Calculated properties

DFT-HSE06 gives In4B2P5Sb (P3m1) a computed band gap of 0.00 eV. DFT-r2SCAN predicts that GeMgTe2 (No. 123) has a computed band gap of 0.00 eV. DFT-r2SCAN predicts that TcPdO4 (P21/c) (on the lattice of MnPdO4) (remark: doubtful: a missing or small moment may come from starting with too little spin, or none) has a computed band gap of 0.00 eV. DFT-PBEsol predicts that GaO3Si (No. 162) (shear strain of +2.25% between the [1-100] and [0001] directions) has a computed band gap of 3.73 eV. TASK predicts that C16H8N2 (No. 2) (external pressure of 0.5 GPa) has a computed band gap of 1.80 eV. DFT-HSE06 predicts that CdBe7S5Se3 (P3m1) has a computed band gap of 2.81 eV. HSE12s gives Cu2Rh7Sr3 (No. 166) (external pressure of 2.5 GPa) a computed band gap of 0.00 eV. TPSSh gives CdH6Sr2 (No. 139) a computed band gap of 1.46 eV. B3PW91 predicts that C2H8ZnN2O4Te2 (No. 14) (external pressure of 8 GPa) has a computed band gap of 3.31 eV. DFT-r2SCAN gives NaNbO3 (sodium niobium oxide) (No. 99) a computed band gap of 2.16 eV. In experiments on NaNbO3 (Pbcm), the band gap is 3.48 eV. DD-RSH-CAM gives CN4Si2 (No. 41) (uniaxially strained by -0.5% along [010]) a computed band gap of 7.41 eV. TPSSh predicts that C8H8Br4 (No. 14) (under biaxial strain of +0.75% in the (001) plane) has a computed band gap of 4.31 eV. HSE03 gives Ag5Mg3 (C2/m) a computed band gap of 0.00 eV. DFT-HSE06 predicts that SrAgSb (P-6m2) (on the lattice of BaAgSb) has a computed band gap of 0.31 eV. DFT-HSE06 predicts that CaIn2GeO6 (R-3) (R-3 order with 20% unlike pairs) has a computed band gap of 3.32 eV. r2SCAN+rVV10 predicts that bismuthinite (Bi2S3) (Pnma) (+3% biaxial strain in the (100) plane, other dimensions held) has a computed band gap of 1.63 eV. As measured, unstrained Bi2S3 (orthorhombic, Pnma) has a band gap of 1.3 eV. DFT (LDA) predicts that Ga2GeRh2 (No. 164) has a computed band gap of 0.00 eV. BLYP predicts that Mo2SnC (R3m) has a computed band gap of 0.00 eV. HSEsol predicts that CrPd5Te (P4/mmm) has a computed band gap of 0.00 eV. rMGGAC gives ZnTe (P63/mmc) (started as NiAs type) a computed band gap of 0.00 eV. In the lab, ZnTe (F-43m) shows a band gap of 2.26 eV (298 K). PBEsol+SOC gives Al2MnV (No. 123) (under biaxial strain of -1.5% in the (001) plane) a computed band gap of 0.00 eV. DFT-PBEsol predicts that double perovskite La2NaO6Ta (shear strain of +3% between the [010] and [001] directions) has a computed band gap of 4.00 eV. DFT-PBEsol predicts that BeHgZn3Se5 (C2) (Imm2 order with 20% unlike pairs) (remark: doubtful: it relaxed to a cell whose proportions differ from the given one's by over 8%) has a computed band gap of 0.88 eV. PBEsol+DMFT predicts that As4BaCaMn4 (No. 6) (under biaxial strain of +1% in the (001) plane) has a computed band gap of 0.00 eV.